First-principles data

r²SCAN+rVV10 run on Pb4SnS5 (R-3m) finished: calculated lowest direct band-gap energy E_dir = 0.388 eV
HSE06+D3(BJ) run on monoclinic C₁₂H₄Br₄O₂ (P2₁/c, No. 14), external pressure of 4 GPa finished: calculated lowest direct band-gap energy E_dir = 1.546 eV
LDA+SOC run on Ag2Se (Pn-3m) finished: calculated lowest direct band-gap energy E_dir = 1.299 eV [experiment: Ag2Se (orthorhombic, P212121): band gap = 0.15 eV]
B1WC run on rhombohedral CB₄Cl₆O (R3m, No. 160), external pressure of 1.5 GPa finished: calculated lowest direct band-gap energy E_dir = 5.319 eV
HSEsol run on tetragonal CsRb₃Pd₂H₈ (P4̄, No. 81), external pressure of 4 GPa finished: calculated lowest direct band-gap energy E_dir = 4.252 eV
WC run on orthorhombic La₃NbO₇ (Cmcm, No. 63), +2.4% uniaxial deformation along [010], cell otherwise fixed finished: calculated lowest direct band-gap energy E_dir = 3.171 eV
GW (G0W0 from r²SCAN) run on triclinic ordered Cd₀.₃₇₅Hg₀.₆₂₅O (P1, No. 1) finished: calculated lowest direct band-gap energy E_dir = 1.474 eV
DD-RSH-CAM run on orthorhombic MgHg₂Zn₃S₆ (Pmm2, No. 25), external pressure of 2 GPa finished: calculated lowest direct band-gap energy E_dir = 2.429 eV
HSE06+D3 run on triclinic C₄H₁₅B₁₁Br₆Ge (P1̄, No. 2) finished: calculated lowest direct band-gap energy E_dir = 4.954 eV
rVV10 run on tetragonal MgTlAlTe₄ (I4̄, No. 82), keeping the MgInAlTe₄ lattice finished: calculated lowest direct band-gap energy E_dir = 0.328 eV
hybrid DFT (HSE06) run on rhombohedral Ga₂AlB₂P₅ (R3m, No. 160), +2% uniaxial deformation along [0001], cell otherwise fixed finished: calculated lowest direct band-gap energy E_dir = 1.716 eV
rSCAN run on rhombohedral Na₂InBiCl₆ (R3, No. 146) finished: calculated lowest direct band-gap energy E_dir = 3.410 eV
r²SCANh run on monoclinic Cd₅BeS₃Te₃ (Cm, No. 8) finished: calculated lowest direct band-gap energy E_dir = 1.743 eV
evGW0@r²SCAN run on Na4CdAs2 (R-3m), +2.4% biaxial strain in the (0001) plane, other dimensions held finished: calculated lowest direct band-gap energy E_dir = 1.506 eV
GLLB-SC run on Na3AuTe2 (I4132), +3.6% uniaxial strain along [111] finished: calculated lowest direct band-gap energy E_dir = 3.803 eV
r²SCAN+D3(BJ) run on Zr3S2Se2Te2 (P-3m1), +2% biaxial strain in the (0001) plane (remark: doubtful: the gap is so narrow that the bands may be crossed or inverted) finished: calculated lowest direct band-gap energy E_dir = 0.526 eV
DFT (r2SCAN) run on rhombohedral CdIn₂O₄ (R3m, No. 160), keeping the CdGa₂O₄ lattice finished: calculated lowest direct band-gap energy E_dir = 1.472 eV
HSE12 run on monoclinic SbGaS₂Se (Cm, No. 8) finished: calculated lowest direct band-gap energy E_dir = 2.049 eV
hybrid DFT (HSE06) run on hexagonal NaSrSb (P6₃/mmc, No. 194) finished: calculated lowest direct band-gap energy E_dir = 0.264 eV
PBEsol+D3(BJ) run on monoclinic Cu₂SiS₃, external pressure of 2.5 GPa finished: calculated lowest direct band-gap energy E_dir = 1.374 eV [experiment: Cu2SiS3 (Cc) at ambient pressure: band gap = 2.56 eV (powder)]
WC run on Zn3S2Se (P-4m2) finished: calculated lowest direct band-gap energy E_dir = 1.556 eV
hybrid DFT (HSE06) run on orthorhombic Mg₂AsN₃ (Cmc2₁, No. 36), applied [100]–[001] shear of +3.38% finished: calculated lowest direct band-gap energy E_dir = 4.250 eV, median optical transition energy E_med = 9.703 eV, strain energy = 3.764 meV per atom, τ = 2.989 GPa
TASK run on SbAs3Se6 (P21/m) finished: calculated lowest direct band-gap energy E_dir = 1.074 eV
DFT-PBEsol run on monoclinic Sr₂SnBr₈ (C2/m, No. 12) finished: calculated lowest direct band-gap energy E_dir = 0.918 eV
rVV10 run on triclinic C₁₄H₁₀N₄O₄ (P1̄, No. 2), uniaxial strain ∥ [100]: -1.6% finished: calculated lowest direct band-gap energy E_dir = 2.443 eV
GW (G0W0 from HSE06) run on monoclinic In₅AlGa₂PAs₇ (Pm, No. 6), biaxially strained by -3% in the (100) plane finished: calculated lowest direct band-gap energy E_dir = 0.923 eV
SCAN0 run on monoclinic InSbSe (Cm, No. 8) finished: calculated lowest direct band-gap energy E_dir = 2.660 eV
DFT-PBEsol run on monoclinic Rb₂LaSbTe₃S (Pm, No. 6) finished: calculated lowest direct band-gap energy E_dir = 1.525 eV
r²SCAN+D3(BJ) run on SiH2Br2 (C2/c), at 6 GPa finished: calculated lowest direct band-gap energy E_dir = 5.069 eV
MS0 run on monoclinic Ti₄PtS₁₀ (C2/m, No. 12), biaxially strained by +3% in the (001) plane finished: calculated lowest direct band-gap energy E_dir = 0.666 eV
mTASK run on rhombohedral Li₄CuBr₅ (R3m, No. 160) finished: calculated lowest direct band-gap energy E_dir = 3.108 eV
hybrid DFT (HSE06) run on monoclinic Cd₄HgTe₂Se₃ (Cm, No. 8), biaxially strained by +3% in the (100) plane finished: calculated lowest direct band-gap energy E_dir = 0.364 eV